S in #14, -1% (010) biaxial strain by HSE06+D3(BJ) → calculated E$_{g}$ 3.30 eV [experiment: unstrained S (Fddd): band gap = 2.6 eV (300 K)]
VTlBr$_{6}$ in #216 by PET-OMat-S (machine-learned potential) → ΔE$_{f}$ -0.85 eV atom⁻¹
CI$_{4}$ in #121 by HSE06+D3 → unit cell dimension a 6.453 angstrom, c 9.772 angstrom, theoretical density 4.241 g/cm^3, mean nearest-neighbor separation 2.151 angstrom [experiment: a = 6.409, c = 9.558 Å; CI4 (cubic, P-43m): density = 4.32 g/cm³]
PdFeBaP$_{2}$ in #22 by DFT-r2SCAN → electronic density of states near the Fermi level (within about 0.4 eV) 0.505 states/eV per atom, VRH shear modulus G 37.55 GPa, isotropic Young's modulus in the Voigt–Reuss–Hill (VRH) scheme 95.89 GPa, highest Γ-point phonon frequency of the simulation cell 353.7 cm-1, maximum local spin moment 2.710 Bohr magnetons, ν (Hill average) 0.277